Computed values

At the Boltzmann equation in r²SCAN+rVV10 level, half-Heusler TaIrGe (temperature: 300, grain: 20) shows a BTE-calculated mean phonon thermal conductivity κph at 300 K using the r²SCAN functional of 35.63 W/(m·K), a r2SCAN BTE phonon thermal conductivity κph in the direction of poorest heat conduction at 300 K of 35.63 W/(m·K), a lattice thermal conductivity anisotropy ratio κ_max/κ_min at 300 K (BTE, r2SCAN) of 1.00, an average relative linewidth ⟨Γ/ω⟩ at 300 K from the r2SCAN phonon Boltzmann equation of 0.23 %, a fractional contribution of intermode tunnelling to κph at T = 300 K from the phonon Boltzmann equation in r2SCAN of 0.46 % and a r²SCAN+rVV10 κl,avg at T = 300 K and grain size d = 20 nm of 8.1 W/(m·K).

At the Boltzmann equation in r²SCAN level, BaGe₂As₂ (space group P4₂mc) (temperature: 300) shows a BTE-calculated mean phonon thermal conductivity κph at 300 K using the r²SCAN functional of 1.48 W/(m·K), a r2SCAN BTE phonon thermal conductivity κph in the direction of poorest heat conduction at 300 K of 1.46 W/(m·K), a lattice thermal conductivity anisotropy ratio κ_max/κ_min at 300 K (BTE, r2SCAN) of 1.02, an average relative linewidth ⟨Γ/ω⟩ at 300 K from the r2SCAN phonon Boltzmann equation of 1.58 % and a fractional contribution of intermode tunnelling to κph at T = 300 K from the phonon Boltzmann equation in r2SCAN of 8.97 %.

According to Boltzmann equation in r²SCAN, AgCuSc₂Te₄ (space group P3m1) (temperature: 300) has a BTE-calculated mean phonon thermal conductivity κph at 300 K using the r²SCAN functional of 1.49 W/(m·K), a r2SCAN BTE phonon thermal conductivity κph in the direction of poorest heat conduction at 300 K of 0.90 W/(m·K), a lattice thermal conductivity anisotropy ratio κ_max/κ_min at 300 K (BTE, r2SCAN) of 1.99, an average relative linewidth ⟨Γ/ω⟩ at 300 K from the r2SCAN phonon Boltzmann equation of 4.33 % and a fractional contribution of intermode tunnelling to κph at T = 300 K from the phonon Boltzmann equation in r2SCAN of 7.40 %.

According to Boltzmann equation in r²SCAN, BaSiN₂ (space group Cmce) (temperature: 300) has a BTE-calculated mean phonon thermal conductivity κph at 300 K using the r²SCAN functional of 7.62 W/(m·K), a r2SCAN BTE phonon thermal conductivity κph in the direction of poorest heat conduction at 300 K of 3.75 W/(m·K), a lattice thermal conductivity anisotropy ratio κ_max/κ_min at 300 K (BTE, r2SCAN) of 2.59, an average frequency-normalised phonon broadening at 300 K at the r2SCAN level of 1.3 % and a fractional contribution of intermode tunnelling to κph at T = 300 K from the phonon Boltzmann equation in r2SCAN of 2.95 %.

According to Boltzmann equation in r²SCAN+rVV10, CdSeS (space group P213) (temperature: 300) has a BTE-calculated mean phonon thermal conductivity κph at 300 K using the r²SCAN functional of 2.09 W/(m·K), a r2SCAN BTE phonon thermal conductivity κph in the direction of poorest heat conduction at 300 K of 2.09 W/(m·K), a lattice thermal conductivity anisotropy ratio κ_max/κ_min at 300 K (BTE, r2SCAN) of 1.00, an average relative linewidth ⟨Γ/ω⟩ at 300 K from the r2SCAN phonon Boltzmann equation of 2.90 % and a fractional contribution of intermode tunnelling to κph at T = 300 K from the phonon Boltzmann equation in r2SCAN of 9.00 %.

According to Boltzmann equation in r²SCAN+rVV10, PtHf₅Zr₆S₂₄ (space group P-31m) (temperature: 300) has a BTE-calculated mean phonon thermal conductivity κph at 300 K using the r²SCAN functional of 3.53 W/(m·K), a lattice thermal conductivity along the least conductive direction at 300 K (dispersion-corrected r2SCAN) of 1.88 W/(m·K), a lattice thermal conductivity anisotropy ratio κ_max/κ_min at 300 K (BTE, r2SCAN) of 2.31 and a mean relative phonon linewidth at 300 K (dispersion-corrected r2SCAN) of 3.6 %.

According to Boltzmann equation in r²SCAN+rVV10, ordered GeTe₀.₈Se₀.₂ (space group R3m) (temperature: 300) has a BTE-calculated mean phonon thermal conductivity κph at 300 K using the r²SCAN functional of 2.05 W/(m·K), a r2SCAN BTE phonon thermal conductivity κph in the direction of poorest heat conduction at 300 K of 1.21 W/(m·K), a lattice thermal conductivity anisotropy ratio κ_max/κ_min at 300 K (BTE, r2SCAN) of 2.04, an average relative linewidth ⟨Γ/ω⟩ at 300 K from the r2SCAN phonon Boltzmann equation of 2.71 % and a fractional contribution of intermode tunnelling to κph at T = 300 K from the phonon Boltzmann equation in r2SCAN of 14.42 %.

According to Boltzmann equation in r²SCAN+rVV10, NaMg₂AlS₄ (space group Pmn2₁) (temperature: 300, grain: 20) has a BTE-calculated mean phonon thermal conductivity κph at 300 K using the r²SCAN functional of 5.70 W/(m·K), a r2SCAN BTE phonon thermal conductivity κph in the direction of poorest heat conduction at 300 K of 5.03 W/(m·K), a lattice thermal conductivity anisotropy ratio κ_max/κ_min at 300 K (BTE, r2SCAN) of 1.27, an average relative linewidth ⟨Γ/ω⟩ at 300 K from the r2SCAN phonon Boltzmann equation of 1.42 %, a fractional contribution of intermode tunnelling to κph at T = 300 K from the phonon Boltzmann equation in r2SCAN of 4.20 % and a r²SCAN+rVV10 κl,avg at T = 300 K and grain size d = 20 nm of 2.2 W/(m·K).

According to Boltzmann equation in r²SCAN, ZnAl2GeN4 (space group I-42m) (temperature: 300) has a BTE-calculated mean phonon thermal conductivity κph at 300 K using the r²SCAN functional of 79.07 W/(m·K), a smallest principal value of the lattice thermal conductivity tensor at 300 K calculated with the r²SCAN functional of 74.6 W/(m·K), a lattice thermal conductivity anisotropy ratio κ_max/κ_min at 300 K (BTE, r2SCAN) of 1.09, an average relative linewidth ⟨Γ/ω⟩ at 300 K from the r2SCAN phonon Boltzmann equation of 0.43 % and a fractional contribution of intermode tunnelling to κph at T = 300 K from the phonon Boltzmann equation in r2SCAN of 0.23 %.

According to Boltzmann equation in r²SCAN, double perovskite Sr₂AlTaO₆ (temperature: 300, grain: 20) has a BTE-calculated mean phonon thermal conductivity κph at 300 K using the r²SCAN functional of 9.45 W/(m·K), a r2SCAN BTE phonon thermal conductivity κph in the direction of poorest heat conduction at 300 K of 9.45 W/(m·K), a lattice thermal conductivity anisotropy ratio κ_max/κ_min at 300 K (BTE, r2SCAN) of 1.00, an average relative linewidth ⟨Γ/ω⟩ at 300 K from the r2SCAN phonon Boltzmann equation of 1.83 %, a fractional contribution of intermode tunnelling to κph at T = 300 K from the phonon Boltzmann equation in r2SCAN of 7.24 % and an average lattice thermal conductivity at 300 K for a grain size of 20 nm (r2SCAN) of 5.9 W/(m·K).

At the Boltzmann equation in r²SCAN level, Lu₂Si₂O₇ (space group P4₁2₁2) (temperature: 300) shows a BTE-calculated mean phonon thermal conductivity κph at 300 K using the r²SCAN functional of 6.59 W/(m·K), an average relative linewidth ⟨Γ/ω⟩ at 300 K from the r2SCAN phonon Boltzmann equation of 1.35 % and a fractional contribution of intermode tunnelling to κph at T = 300 K from the phonon Boltzmann equation in r2SCAN of 5.33 %. Experimentally, Lu2Si2O7 (C2/m) has a thermal conductivity of 8.7 W/(m K) (polycrystal, 295 K, steady-state thermoreflectance).

According to Boltzmann equation in r²SCAN, AlN (space group Fm-3m) (temperature: 300, grain: 2) has a BTE-calculated mean phonon thermal conductivity κph at 300 K using the r²SCAN functional of 75.31 W/(m·K), a r2SCAN BTE phonon thermal conductivity κph in the direction of poorest heat conduction at 300 K of 75.31 W/(m·K), a lattice thermal conductivity anisotropy ratio κ_max/κ_min at 300 K (BTE, r2SCAN) of 1.00, an average relative linewidth ⟨Γ/ω⟩ at 300 K from the r2SCAN phonon Boltzmann equation of 0.81 %, a fractional contribution of intermode tunnelling to κph at T = 300 K from the phonon Boltzmann equation in r2SCAN of 0.81 % and a direction-averaged κL (r2SCAN, phonon BTE, 300 K, grain size 2 nm) of 5.62 W/(m·K). When AlN (P63mc) is measured, the thermal conductivity is 180 W/(m K) (substrate ceramic).

At the Boltzmann equation in r²SCAN+rVV10 level, Al₈C₅S₂ (space group P-3m1) (temperature: 300) shows a BTE-calculated mean phonon thermal conductivity κph at 300 K using the r²SCAN functional of 22.17 W/(m·K), a r2SCAN BTE phonon thermal conductivity κph in the direction of poorest heat conduction at 300 K of 2.65 W/(m·K), a lattice thermal conductivity anisotropy ratio κ_max/κ_min at 300 K (BTE, r2SCAN) of 12.07, an average relative linewidth ⟨Γ/ω⟩ at 300 K from the r2SCAN phonon Boltzmann equation of 1.12 % and a fractional contribution of intermode tunnelling to κph at T = 300 K from the phonon Boltzmann equation in r2SCAN of 1.28 %.

At the Boltzmann equation in r²SCAN level, Be₂SiO₄ (space group I-42d) (temperature: 300) shows a BTE-calculated mean phonon thermal conductivity κph at 300 K using the r²SCAN functional of 85.69 W/(m·K), a r2SCAN BTE phonon thermal conductivity κph in the direction of poorest heat conduction at 300 K of 84.61 W/(m·K), a lattice thermal conductivity anisotropy ratio κ_max/κ_min at 300 K (BTE, r2SCAN) of 1.02, an average relative linewidth ⟨Γ/ω⟩ at 300 K from the r2SCAN phonon Boltzmann equation of 0.30 % and a fractional contribution of intermode tunnelling to κph at T = 300 K from the phonon Boltzmann equation in r2SCAN of 1.03 %.

At the Boltzmann equation in r²SCAN level, Ba₃LaAlTiO₈ (space group Pc) (temperature: 300) shows a BTE-calculated mean phonon thermal conductivity κph at 300 K using the r²SCAN functional of 1.22 W/(m·K), a r2SCAN BTE phonon thermal conductivity κph in the direction of poorest heat conduction at 300 K of 1.05 W/(m·K), a lattice thermal conductivity anisotropy ratio κ_max/κ_min at 300 K (BTE, r2SCAN) of 1.27, an average frequency-normalised phonon broadening at 300 K at the r2SCAN level of 4.1 % and a fractional contribution of intermode tunnelling to κph at T = 300 K from the phonon Boltzmann equation in r2SCAN of 34.49 %.

At the Boltzmann equation in r²SCAN level, ordered Hf₀.₅Zr₀.₅O₂ (space group I-4m2) (temperature: 300) shows a BTE-calculated mean phonon thermal conductivity κph at 300 K using the r²SCAN functional of 10.71 W/(m·K), a smallest principal value of the lattice thermal conductivity tensor at 300 K calculated with the r²SCAN functional of 4.61 W/(m·K), a r2SCAN anisotropy ratio (max/min) of the lattice thermal conductivity κL at 300 K of 3, an average frequency-normalised phonon broadening at 300 K at the r2SCAN level of 1.9 % and a fractional contribution of intermode tunnelling to κph at T = 300 K from the phonon Boltzmann equation in r2SCAN of 5.08 %.